Simulation summary

HSE06 predicts that calcium silver bromide (CaAgBr3) in R3c, no. 161 has a theoretical least direct gap of 3.57 eV.

HSE06 predicts that tin sesquioxide in Pmn2_1, no. 31 has a theoretical least direct gap of 2.79 eV.

HSE06 gives Bi(CO3)(OH) in P2_12_12_1, no. 19 a theoretical least direct gap of 5.27 eV, a theoretical band gap with spin-orbit coupling of 4.51 eV, a density of 5.68 g/cm³ and an energy above competing phases of 5 meV/atom.

HSE06 gives CsBaIF2 in I4mm, no. 107 a theoretical least direct gap of 5.39 eV.

HSE06 gives MgZnGe2As4 in I-4 a theoretical least direct gap of 1.22 eV.

HSE06 gives sodium bis(oxalato)borate in Cmcm, no. 63 a theoretical least direct gap of 5.46 eV.

HSE06 gives calcium scandium niobium oxide (Ca2ScNbO6) in R3, no. 146 a theoretical least direct gap of 5.23 eV.

HSE06 predicts that Sr2BiNbO6 in Pc has a theoretical least direct gap of 3.77 eV, a theoretical band gap with spin-orbit coupling of 3.32 eV, a density of 6.38 g/cm³ and an energy above competing phases of 47 meV/atom.

HSE06 predicts that lithium gold iodide (LiAuI4) in P2_1/c, no. 14 has a theoretical least direct gap of 1.38 eV.

In experiments on SbI3 (R-3), the band gap is 2.3 eV. r2SCAN+D4 gives rhombohedral antimony triiodide in R-3, no. 148 a theoretical least direct gap of 2.31 eV.

HSE06 predicts that cubic perovskite rubidium calcium chloride has a theoretical least direct gap of 6.67 eV.

HSE06 predicts that Mg2P2Se6 in P2_1/c, no. 14 has a theoretical least direct gap of 2.87 eV.

r2SCAN+rVV10 gives beta-cadmium oxalate a theoretical least direct gap of 3.85 eV.

HSE06 gives ThNBr in P4/nmm a theoretical least direct gap of 3.79 eV.

HSE06 predicts that Be3ZnPo4 in R3m, no. 160 has a theoretical least direct gap of 1.64 eV.

HSE06 predicts that Na6HSe2F in Fm-3m, no. 225 has a theoretical least direct gap of 4.39 eV.

HSE06 gives Cs3Pb2I2Cl5 in I4/mmm, no. 139 a theoretical least direct gap of 2.97 eV.

HSE06 gives lead gallium oxide (PbGa2O4) in Ama2, no. 40 a theoretical least direct gap of 4.86 eV, a density of 6.34 g/cm³ and an energy above competing phases of -18 meV/atom.

HSE06 gives CsN3·H2O in Pnma, no. 62 a theoretical least direct gap of 5.51 eV.

HSE06 predicts that yttrium silver oxide (YAgO2) in R-3m, no. 166 has a theoretical least direct gap of 4.36 eV.

PBE gives lithium hydrogen selenide in R3m, no. 160 a theoretical least direct gap of 2.83 eV.

r2SCAN gives silver rhodium sulfide (AgRhS2) in P-3m1, no. 164 a theoretical least direct gap of 0.66 eV.

HSE06 gives Na3AgBr4 in Pm-3m a theoretical least direct gap of 4.08 eV.

HSE06 predicts that BaTiB2O6 in Pmn2_1, no. 31 has a theoretical least direct gap of 5.47 eV.

HSE06 gives lithium indium tungsten oxide (Li3In3W2O12) in R3, no. 146 a theoretical least direct gap of 4.54 eV.

r2SCAN+rVV10 gives calcium thallium bismuth selenide (CaTl2Bi2Se2) in R-3m, no. 166 a theoretical least direct gap of 0.07 eV.

HSE06 predicts that copper beryllium arsenide (CuBe4As3) in Ibca, no. 73 has a theoretical least direct gap of 1.47 eV.

In experiments on K2S2O8 (P-1), the density is 2480 kg/m³ (298 K). HSE06 gives potassium persulfate in P-1, no. 2 a theoretical least direct gap of 6.79 eV, a density of 2.29 g/cm³ and an energy above competing phases of 81 meV/atom.

HSE06+D3 predicts that yttrium oxyselenide in P-3m1, no. 164 has a theoretical least direct gap of 3.46 eV, a density of 5.76 g/cm³ and an energy above competing phases of -99 meV/atom.

HSE06 predicts that Sc2O2Se in P-3m1, no. 164 has a theoretical least direct gap of 2.91 eV.

As measured, BiTaO4 (phase not stated) has a density of 9.149 g/cm³ (from XRD lattice parameters). As measured, BiTaO4 (P-1) has a band gap of 3.06 eV (powder, UV-vis diffuse reflectance). HSE06 gives bismuth tantalate in P2/c, no. 13 a theoretical least direct gap of 3.97 eV, a theoretical band gap with spin-orbit coupling of 3.20 eV, a density of 9.44 g/cm³ and an energy above competing phases of 35 meV/atom.

HSE06 gives Cs2MgI2Br2 in I4/mmm, no. 139 a theoretical least direct gap of 4.26 eV.